{"formula": "CaZrN2", "sg": "R-3m", "xc": "HSE06 hybrid DFT", "lattice contribution to the a-axis thermal conductivity at 300 K (HSE06 + BTE) [W/m·K]": 15.27, "κL along b at 300 K (BTE, HSE06) [W/m·K]": 15.27, "HSE06 lattice thermal conductivity κ_lat in the c direction at 300 K from the phonon Boltzmann equation [W/m·K]": 8.91, "cutoff MFP giving half of the total lattice thermal conductivity at 300 K by the BTE with the HSE06 hybrid functional [nm]": 20.9, "isotopically pure mean κL at 300 K (HSE06, BTE) [W/m·K]": 13.48, "HSE06-BTE ratio of four-phonon to total scattering for heat-conducting modes at T = 300 K [%]": 8.1}
{"formula": "β-Ga2O3", "sg": "C2/m", "measured": "thermal conductivity 21 W/(m K) (β)", "xc": "HSE06 hybrid DFT", "lattice contribution to the a-axis thermal conductivity at 300 K (HSE06 + BTE) [W/m·K]": 12.56, "κL along b at 300 K (BTE, HSE06) [W/m·K]": 20.67, "HSE06 lattice thermal conductivity κ_lat in the c direction at 300 K from the phonon Boltzmann equation [W/m·K]": 15.57, "cutoff MFP giving half of the total lattice thermal conductivity at 300 K by the BTE with the HSE06 hybrid functional [nm]": 67.4, "isotopically pure mean κL at 300 K (HSE06, BTE) [W/m·K]": 16.49, "HSE06-BTE ratio of four-phonon to total scattering for heat-conducting modes at T = 300 K [%]": 5.7}
{"formula": "gugiaite (Ca2BeSi2O7)", "xc": "HSE06 hybrid DFT", "lattice contribution to the a-axis thermal conductivity at 300 K (HSE06 + BTE) [W/m·K]": 3.61, "κL along b at 300 K (BTE, HSE06) [W/m·K]": 3.61, "HSE06 lattice thermal conductivity κ_lat in the c direction at 300 K from the phonon Boltzmann equation [W/m·K]": 2.80, "cutoff MFP giving half of the total lattice thermal conductivity at 300 K by the BTE with the HSE06 hybrid functional [nm]": 16.6, "isotopically pure mean κL at 300 K (HSE06, BTE) [W/m·K]": 3.37, "HSE06-BTE ratio of four-phonon to total scattering for heat-conducting modes at T = 300 K [%]": 18.8}
{"formula": "Al6C3N2", "sg": "R-3m", "xc": "HSE06 hybrid DFT", "lattice contribution to the a-axis thermal conductivity at 300 K (HSE06 + BTE) [W/m·K]": 46.49, "κL along b at 300 K (BTE, HSE06) [W/m·K]": 46.49, "HSE06 lattice thermal conductivity κ_lat in the c direction at 300 K from the phonon Boltzmann equation [W/m·K]": 29.69, "cutoff MFP giving half of the total lattice thermal conductivity at 300 K by the BTE with the HSE06 hybrid functional [nm]": 51.0, "isotopically pure mean κL at 300 K (HSE06, BTE) [W/m·K]": 40.95, "HSE06-BTE ratio of four-phonon to total scattering for heat-conducting modes at T = 300 K [%]": 3.2}
{"formula": "HfSiO4", "sg": "I41/amd", "measured": "thermal conductivity 13.3 W/(m K) (polycrystal, 97.6% dense, 303 K, laser flash and hot disk)", "xc": "HSE06 hybrid DFT", "lattice contribution to the a-axis thermal conductivity at 300 K (HSE06 + BTE) [W/m·K]": 18.85, "κL along b at 300 K (BTE, HSE06) [W/m·K]": 18.85, "HSE06 lattice thermal conductivity κ_lat in the c direction at 300 K from the phonon Boltzmann equation [W/m·K]": 22.22, "cutoff MFP giving half of the total lattice thermal conductivity at 300 K by the BTE with the HSE06 hybrid functional [nm]": 82.6, "isotopically pure mean κL at 300 K (HSE06, BTE) [W/m·K]": 20.11, "HSE06-BTE ratio of four-phonon to total scattering for heat-conducting modes at T = 300 K [%]": 3.2}
{"formula": "PbZn2O4", "sg": "Imma", "xc": "HSE06 hybrid DFT", "lattice contribution to the a-axis thermal conductivity at 300 K (HSE06 + BTE) [W/m·K]": 7.94, "κL along b at 300 K (BTE, HSE06) [W/m·K]": 8.92, "HSE06 lattice thermal conductivity κ_lat in the c direction at 300 K from the phonon Boltzmann equation [W/m·K]": 8.69, "cutoff MFP giving half of the total lattice thermal conductivity at 300 K by the BTE with the HSE06 hybrid functional [nm]": 121.5, "isotopically pure mean κL at 300 K (HSE06, BTE) [W/m·K]": 8.56, "HSE06-BTE ratio of four-phonon to total scattering for heat-conducting modes at T = 300 K [%]": 8.0}
{"formula": "BaLuCuS3", "sg": "Cmcm", "xc": "HSE06 hybrid DFT", "lattice contribution to the a-axis thermal conductivity at 300 K (HSE06 + BTE) [W/m·K]": 3.88, "κL along b at 300 K (BTE, HSE06) [W/m·K]": 1.75, "HSE06 lattice thermal conductivity κ_lat in the c direction at 300 K from the phonon Boltzmann equation [W/m·K]": 2.12, "cutoff MFP giving half of the total lattice thermal conductivity at 300 K by the BTE with the HSE06 hybrid functional [nm]": 20.0, "isotopically pure mean κL at 300 K (HSE06, BTE) [W/m·K]": 2.60, "HSE06-BTE ratio of four-phonon to total scattering for heat-conducting modes at T = 300 K [%]": 15.2}
{"formula": "ZnWO4", "sg": "P2/c", "measured": "thermal conductivity 4.54 W/(m K) (along c, 300 K, steady-state longitudinal heat flow)", "xc": "HSE06 hybrid DFT", "lattice contribution to the a-axis thermal conductivity at 300 K (HSE06 + BTE) [W/m·K]": 3.55, "κL along b at 300 K (BTE, HSE06) [W/m·K]": 1.94, "HSE06 lattice thermal conductivity κ_lat in the c direction at 300 K from the phonon Boltzmann equation [W/m·K]": 5.44, "cutoff MFP giving half of the total lattice thermal conductivity at 300 K by the BTE with the HSE06 hybrid functional [nm]": 8.1, "isotopically pure mean κL at 300 K (HSE06, BTE) [W/m·K]": 3.67, "HSE06-BTE ratio of four-phonon to total scattering for heat-conducting modes at T = 300 K [%]": 11.3}
{"formula": "Zr3O3N2", "sg": "Cmcm", "xc": "HSE06 hybrid DFT", "lattice contribution to the a-axis thermal conductivity at 300 K (HSE06 + BTE) [W/m·K]": 16.32, "κL along b at 300 K (BTE, HSE06) [W/m·K]": 12.77, "HSE06 lattice thermal conductivity κ_lat in the c direction at 300 K from the phonon Boltzmann equation [W/m·K]": 17.90, "cutoff MFP giving half of the total lattice thermal conductivity at 300 K by the BTE with the HSE06 hybrid functional [nm]": 92.7, "isotopically pure mean κL at 300 K (HSE06, BTE) [W/m·K]": 15.84, "HSE06-BTE ratio of four-phonon to total scattering for heat-conducting modes at T = 300 K [%]": 4.7}
{"formula": "ScAlN2", "sg": "Pmc21", "xc": "HSE06 hybrid DFT", "lattice contribution to the a-axis thermal conductivity at 300 K (HSE06 + BTE) [W/m·K]": 61.49, "κL along b at 300 K (BTE, HSE06) [W/m·K]": 40.23, "HSE06 lattice thermal conductivity κ_lat in the c direction at 300 K from the phonon Boltzmann equation [W/m·K]": 58.43, "cutoff MFP giving half of the total lattice thermal conductivity at 300 K by the BTE with the HSE06 hybrid functional [nm]": 79.5, "isotopically pure mean κL at 300 K (HSE06, BTE) [W/m·K]": 53.44, "HSE06-BTE ratio of four-phonon to total scattering for heat-conducting modes at T = 300 K [%]": 3.1}
{"formula": "stannite Cu2CdSiTe4", "xc": "HSE06 hybrid DFT", "lattice contribution to the a-axis thermal conductivity at 300 K (HSE06 + BTE) [W/m·K]": 4.97, "κL along b at 300 K (BTE, HSE06) [W/m·K]": 4.97, "HSE06 lattice thermal conductivity κ_lat in the c direction at 300 K from the phonon Boltzmann equation [W/m·K]": 3.83, "cutoff MFP giving half of the total lattice thermal conductivity at 300 K by the BTE with the HSE06 hybrid functional [nm]": 114.5, "isotopically pure mean κL at 300 K (HSE06, BTE) [W/m·K]": 4.67, "HSE06-BTE ratio of four-phonon to total scattering for heat-conducting modes at T = 300 K [%]": 16.3}
{"formula": "Al2Si2O7", "sg": "C2/c", "xc": "HSE06 hybrid DFT", "lattice contribution to the a-axis thermal conductivity at 300 K (HSE06 + BTE) [W/m·K]": 21.01, "κL along b at 300 K (BTE, HSE06) [W/m·K]": 20.47, "HSE06 lattice thermal conductivity κ_lat in the c direction at 300 K from the phonon Boltzmann equation [W/m·K]": 23.09, "cutoff MFP giving half of the total lattice thermal conductivity at 300 K by the BTE with the HSE06 hybrid functional [nm]": 136.1, "isotopically pure mean κL at 300 K (HSE06, BTE) [W/m·K]": 21.74, "HSE06-BTE ratio of four-phonon to total scattering for heat-conducting modes at T = 300 K [%]": 8.9}
{"formula": "wurtzite-derived ZnTiN2", "xc": "HSE06 hybrid DFT", "lattice contribution to the a-axis thermal conductivity at 300 K (HSE06 + BTE) [W/m·K]": 24.63, "κL along b at 300 K (BTE, HSE06) [W/m·K]": 25.31, "HSE06 lattice thermal conductivity κ_lat in the c direction at 300 K from the phonon Boltzmann equation [W/m·K]": 24.92, "cutoff MFP giving half of the total lattice thermal conductivity at 300 K by the BTE with the HSE06 hybrid functional [nm]": 185.6, "isotopically pure mean κL at 300 K (HSE06, BTE) [W/m·K]": 25.68, "HSE06-BTE ratio of four-phonon to total scattering for heat-conducting modes at T = 300 K [%]": 3.7}
{"formula": "SrZrN2", "sg": "R-3m", "xc": "HSE06 hybrid DFT", "lattice contribution to the a-axis thermal conductivity at 300 K (HSE06 + BTE) [W/m·K]": 5.52, "κL along b at 300 K (BTE, HSE06) [W/m·K]": 5.52, "HSE06 lattice thermal conductivity κ_lat in the c direction at 300 K from the phonon Boltzmann equation [W/m·K]": 4.24, "cutoff MFP giving half of the total lattice thermal conductivity at 300 K by the BTE with the HSE06 hybrid functional [nm]": 6.0, "isotopically pure mean κL at 300 K (HSE06, BTE) [W/m·K]": 5.12, "HSE06-BTE ratio of four-phonon to total scattering for heat-conducting modes at T = 300 K [%]": 23.8}
{"formula": "Sm3Au3Bi4", "sg": "I-43d", "xc": "HSE06 hybrid DFT", "lattice contribution to the a-axis thermal conductivity at 300 K (HSE06 + BTE) [W/m·K]": 1.29, "κL along b at 300 K (BTE, HSE06) [W/m·K]": 1.29, "HSE06 lattice thermal conductivity κ_lat in the c direction at 300 K from the phonon Boltzmann equation [W/m·K]": 1.29, "cutoff MFP giving half of the total lattice thermal conductivity at 300 K by the BTE with the HSE06 hybrid functional [nm]": 40.6, "isotopically pure mean κL at 300 K (HSE06, BTE) [W/m·K]": 1.36, "HSE06-BTE ratio of four-phonon to total scattering for heat-conducting modes at T = 300 K [%]": 4.3}
{"formula": "RbErZnSe3", "sg": "Cmcm", "xc": "HSE06 hybrid DFT", "lattice contribution to the a-axis thermal conductivity at 300 K (HSE06 + BTE) [W/m·K]": 1.93, "κL along b at 300 K (BTE, HSE06) [W/m·K]": 0.37, "HSE06 lattice thermal conductivity κ_lat in the c direction at 300 K from the phonon Boltzmann equation [W/m·K]": 1.04, "cutoff MFP giving half of the total lattice thermal conductivity at 300 K by the BTE with the HSE06 hybrid functional [nm]": 11.3, "isotopically pure mean κL at 300 K (HSE06, BTE) [W/m·K]": 1.12, "HSE06-BTE ratio of four-phonon to total scattering for heat-conducting modes at T = 300 K [%]": 20.0}
{"formula": "Y4Zr3O12", "sg": "P-1", "xc": "HSE06 hybrid DFT", "lattice contribution to the a-axis thermal conductivity at 300 K (HSE06 + BTE) [W/m·K]": 6.11, "κL along b at 300 K (BTE, HSE06) [W/m·K]": 7.02, "HSE06 lattice thermal conductivity κ_lat in the c direction at 300 K from the phonon Boltzmann equation [W/m·K]": 5.35, "cutoff MFP giving half of the total lattice thermal conductivity at 300 K by the BTE with the HSE06 hybrid functional [nm]": 53.1, "isotopically pure mean κL at 300 K (HSE06, BTE) [W/m·K]": 6.23, "HSE06-BTE ratio of four-phonon to total scattering for heat-conducting modes at T = 300 K [%]": 3.9}
{"formula": "Ca3WO6", "sg": "P21/c", "xc": "HSE06 hybrid DFT", "lattice contribution to the a-axis thermal conductivity at 300 K (HSE06 + BTE) [W/m·K]": 2.22, "κL along b at 300 K (BTE, HSE06) [W/m·K]": 2.44, "HSE06 lattice thermal conductivity κ_lat in the c direction at 300 K from the phonon Boltzmann equation [W/m·K]": 2.27, "cutoff MFP giving half of the total lattice thermal conductivity at 300 K by the BTE with the HSE06 hybrid functional [nm]": 15.1, "isotopically pure mean κL at 300 K (HSE06, BTE) [W/m·K]": 2.34, "HSE06-BTE ratio of four-phonon to total scattering for heat-conducting modes at T = 300 K [%]": 19.9}
{"formula": "wurtsalt ZnZrN2", "xc": "HSE06 hybrid DFT", "lattice contribution to the a-axis thermal conductivity at 300 K (HSE06 + BTE) [W/m·K]": 9.42, "κL along b at 300 K (BTE, HSE06) [W/m·K]": 9.42, "HSE06 lattice thermal conductivity κ_lat in the c direction at 300 K from the phonon Boltzmann equation [W/m·K]": 8.90, "cutoff MFP giving half of the total lattice thermal conductivity at 300 K by the BTE with the HSE06 hybrid functional [nm]": 23.0, "isotopically pure mean κL at 300 K (HSE06, BTE) [W/m·K]": 9.47, "HSE06-BTE ratio of four-phonon to total scattering for heat-conducting modes at T = 300 K [%]": 8.7}
{"formula": "Sc2SnO5", "sg": "Cmc21", "xc": "HSE06 hybrid DFT", "lattice contribution to the a-axis thermal conductivity at 300 K (HSE06 + BTE) [W/m·K]": 15.03, "κL along b at 300 K (BTE, HSE06) [W/m·K]": 12.14, "HSE06 lattice thermal conductivity κ_lat in the c direction at 300 K from the phonon Boltzmann equation [W/m·K]": 15.59, "cutoff MFP giving half of the total lattice thermal conductivity at 300 K by the BTE with the HSE06 hybrid functional [nm]": 93.4, "isotopically pure mean κL at 300 K (HSE06, BTE) [W/m·K]": 14.37, "HSE06-BTE ratio of four-phonon to total scattering for heat-conducting modes at T = 300 K [%]": 4.7}
{"formula": "YPS", "sg": "Pnma", "xc": "HSE06 hybrid DFT", "lattice contribution to the a-axis thermal conductivity at 300 K (HSE06 + BTE) [W/m·K]": 7.45, "κL along b at 300 K (BTE, HSE06) [W/m·K]": 9.38, "HSE06 lattice thermal conductivity κ_lat in the c direction at 300 K from the phonon Boltzmann equation [W/m·K]": 3.88, "cutoff MFP giving half of the total lattice thermal conductivity at 300 K by the BTE with the HSE06 hybrid functional [nm]": 26.7, "isotopically pure mean κL at 300 K (HSE06, BTE) [W/m·K]": 6.94, "HSE06-BTE ratio of four-phonon to total scattering for heat-conducting modes at T = 300 K [%]": 4.6}
{"formula": "orthorhombic Bi2SiO5", "sg": "Cmc21", "xc": "HSE06 hybrid DFT", "lattice contribution to the a-axis thermal conductivity at 300 K (HSE06 + BTE) [W/m·K]": 1.03, "κL along b at 300 K (BTE, HSE06) [W/m·K]": 1.53, "HSE06 lattice thermal conductivity κ_lat in the c direction at 300 K from the phonon Boltzmann equation [W/m·K]": 3.08, "cutoff MFP giving half of the total lattice thermal conductivity at 300 K by the BTE with the HSE06 hybrid functional [nm]": 4.3, "isotopically pure mean κL at 300 K (HSE06, BTE) [W/m·K]": 1.89, "HSE06-BTE ratio of four-phonon to total scattering for heat-conducting modes at T = 300 K [%]": 22.4}
{"formula": "ZnGaPS", "sg": "R3m", "xc": "HSE06 hybrid DFT", "lattice contribution to the a-axis thermal conductivity at 300 K (HSE06 + BTE) [W/m·K]": 30.46, "κL along b at 300 K (BTE, HSE06) [W/m·K]": 30.46, "HSE06 lattice thermal conductivity κ_lat in the c direction at 300 K from the phonon Boltzmann equation [W/m·K]": 33.54, "cutoff MFP giving half of the total lattice thermal conductivity at 300 K by the BTE with the HSE06 hybrid functional [nm]": 426.1, "isotopically pure mean κL at 300 K (HSE06, BTE) [W/m·K]": 32.87, "HSE06-BTE ratio of four-phonon to total scattering for heat-conducting modes at T = 300 K [%]": 10.0}
{"formula": "Sc3CrO6", "sg": "R-3", "xc": "HSE06 hybrid DFT", "remark": "without scattering by spins", "lattice contribution to the a-axis thermal conductivity at 300 K (HSE06 + BTE) [W/m·K]": 19.65, "κL along b at 300 K (BTE, HSE06) [W/m·K]": 19.65, "HSE06 lattice thermal conductivity κ_lat in the c direction at 300 K from the phonon Boltzmann equation [W/m·K]": 17.58, "isotopically pure mean κL at 300 K (HSE06, BTE) [W/m·K]": 18.99, "maximum directional lattice thermal conductivity κ_lat at T = 300 K (BTE with HSE06 force constants) [W/m·K]": 19.65}
{"formula": "inverse spinel NiFe2O4", "sg": "Imma", "measured": "NiFe2O4 (Fd-3m): thermal conductivity 12.3 W/(m K) (polycrystal, 93.3% dense, 300 K, laser flash diffusivity); NiFe2O4 (inverse spinel, Fd-3m): thermal conductivity 3.8 W/(m K) (298 K, approximate value)", "xc": "HSE06 hybrid DFT", "remark": "without scattering by spins", "lattice contribution to the a-axis thermal conductivity at 300 K (HSE06 + BTE) [W/m·K]": 28.32, "κL along b at 300 K (BTE, HSE06) [W/m·K]": 27.64, "HSE06 lattice thermal conductivity κ_lat in the c direction at 300 K from the phonon Boltzmann equation [W/m·K]": 26.58, "isotopically pure mean κL at 300 K (HSE06, BTE) [W/m·K]": 27.75, "maximum directional lattice thermal conductivity κ_lat at T = 300 K (BTE with HSE06 force constants) [W/m·K]": 28.32}
{"formula": "SnV3O9", "sg": "Cc", "xc": "HSE06 hybrid DFT", "remark": "without scattering by spins", "lattice contribution to the a-axis thermal conductivity at 300 K (HSE06 + BTE) [W/m·K]": 1.27, "κL along b at 300 K (BTE, HSE06) [W/m·K]": 1.17, "HSE06 lattice thermal conductivity κ_lat in the c direction at 300 K from the phonon Boltzmann equation [W/m·K]": 1.16, "isotopically pure mean κL at 300 K (HSE06, BTE) [W/m·K]": 1.24, "maximum directional lattice thermal conductivity κ_lat at T = 300 K (BTE with HSE06 force constants) [W/m·K]": 1.40}
{"formula": "Al2SnTe", "sg": "I-42d", "xc": "HSE06 hybrid DFT", "lattice contribution to the a-axis thermal conductivity at 300 K (HSE06 + BTE) [W/m·K]": 19.06, "κL along b at 300 K (BTE, HSE06) [W/m·K]": 19.06, "HSE06 lattice thermal conductivity κ_lat in the c direction at 300 K from the phonon Boltzmann equation [W/m·K]": 16.45, "cutoff MFP giving half of the total lattice thermal conductivity at 300 K by the BTE with the HSE06 hybrid functional [nm]": 265.6, "isotopically pure mean κL at 300 K (HSE06, BTE) [W/m·K]": 19.31, "HSE06-BTE ratio of four-phonon to total scattering for heat-conducting modes at T = 300 K [%]": 13.0}
{"formula": "B20 RuSi", "xc": "HSE06 hybrid DFT", "lattice contribution to the a-axis thermal conductivity at 300 K (HSE06 + BTE) [W/m·K]": 19.63, "κL along b at 300 K (BTE, HSE06) [W/m·K]": 19.63, "HSE06 lattice thermal conductivity κ_lat in the c direction at 300 K from the phonon Boltzmann equation [W/m·K]": 19.63, "cutoff MFP giving half of the total lattice thermal conductivity at 300 K by the BTE with the HSE06 hybrid functional [nm]": 73.0, "isotopically pure mean κL at 300 K (HSE06, BTE) [W/m·K]": 20.71, "HSE06 four-phonon scattering fraction for heat-carrying modes at 300 K [%]": 2.49}
{"formula": "SrBi3Fe3TiO12", "sg": "R3", "xc": "HSE06 hybrid DFT", "remark": "without scattering by spins", "lattice contribution to the a-axis thermal conductivity at 300 K (HSE06 + BTE) [W/m·K]": 1.98, "κL along b at 300 K (BTE, HSE06) [W/m·K]": 1.98, "HSE06 lattice thermal conductivity κ_lat in the c direction at 300 K from the phonon Boltzmann equation [W/m·K]": 2.11, "isotopically pure mean κL at 300 K (HSE06, BTE) [W/m·K]": 2.03, "maximum directional lattice thermal conductivity κ_lat at T = 300 K (BTE with HSE06 force constants) [W/m·K]": 2.11}
{"formula": "MnV2O5", "sg": "Cmcm", "xc": "HSE06 hybrid DFT", "remark": "without scattering by spins", "lattice contribution to the a-axis thermal conductivity at 300 K (HSE06 + BTE) [W/m·K]": 9.33, "κL along b at 300 K (BTE, HSE06) [W/m·K]": 8.38, "HSE06 lattice thermal conductivity κ_lat in the c direction at 300 K from the phonon Boltzmann equation [W/m·K]": 9.35, "isotopically pure mean κL at 300 K (HSE06, BTE) [W/m·K]": 9.02, "maximum directional lattice thermal conductivity κ_lat at T = 300 K (BTE with HSE06 force constants) [W/m·K]": 9.35}
{"formula": "Li2ZnSnS4", "sg": "Pc", "xc": "HSE06 hybrid DFT", "lattice contribution to the a-axis thermal conductivity at 300 K (HSE06 + BTE) [W/m·K]": 8.83, "κL along b at 300 K (BTE, HSE06) [W/m·K]": 7.75, "HSE06 lattice thermal conductivity κ_lat in the c direction at 300 K from the phonon Boltzmann equation [W/m·K]": 8.00, "cutoff MFP giving half of the total lattice thermal conductivity at 300 K by the BTE with the HSE06 hybrid functional [nm]": 112.7, "isotopically pure mean κL at 300 K (HSE06, BTE) [W/m·K]": 8.15, "HSE06-BTE ratio of four-phonon to total scattering for heat-conducting modes at T = 300 K [%]": 10.5}
{"formula": "Ag3SnAs7", "sg": "P21/m", "xc": "HSE06 hybrid DFT", "lattice contribution to the a-axis thermal conductivity at 300 K (HSE06 + BTE) [W/m·K]": 2.52, "κL along b at 300 K (BTE, HSE06) [W/m·K]": 2.26, "HSE06 lattice thermal conductivity κ_lat in the c direction at 300 K from the phonon Boltzmann equation [W/m·K]": 2.02, "cutoff MFP giving half of the total lattice thermal conductivity at 300 K by the BTE with the HSE06 hybrid functional [nm]": 57.1, "isotopically pure mean κL at 300 K (HSE06, BTE) [W/m·K]": 2.27, "HSE06-BTE ratio of four-phonon to total scattering for heat-conducting modes at T = 300 K [%]": 9.0}